First-principles data

Compound & Symmetry & System & experiment & Functional & Result \\
\hline
BaMnGe & P4/nmm, No. 129 & -2% (100) biaxial strain & unstrained BaMnGe (P4/nmm): ordered moment = 3.7 μB (for Mn, by neutron diffraction) & PBEsol & DOS near E$_{F}$ (about ±0.2 eV) 0.864 states/eV per atom; degree of spin polarisation around E$_{F}$ -39.14 %; max. atomic spin moment m$_{s}$ 2.337 Bohr magnetons; energy difference ΔE with respect to the unstrained lattice 3.860 meV atom⁻¹; average in-plane normal stress (+ tensile, − compressive) -1.104 GPa \\
MnCo2Al & Fm-3m & +1.6% biaxial strain in the (001) plane, other dimensions held & - & r²SCAN-L & DOS near E$_{F}$ (about ±0.2 eV) 0.586 states/eV per atom; average v$_{F}$ 1.733 10⁵ m/s; degree of spin polarisation around E$_{F}$ 57.96 %; max. atomic spin moment m$_{s}$ 2.798 Bohr magnetons; energy difference ΔE with respect to the unstrained lattice 7.412 meV atom⁻¹; average in-plane normal stress (+ tensile, − compressive) 6.452 GPa \\
dicopper tin trisulfide & Imm2, No. 44 & +2% (001) biaxial strain, out-of-plane dimension fixed & - & PBEsol+D3(BJ) & DOS near E$_{F}$ (about ±0.2 eV) 0.084 states/eV per atom \\
MoGe & Pm-3m, No. 221 & lattice parameters set to MoSi values & - & TM & DOS near E$_{F}$ (about ±0.2 eV) 1.152 states/eV per atom \\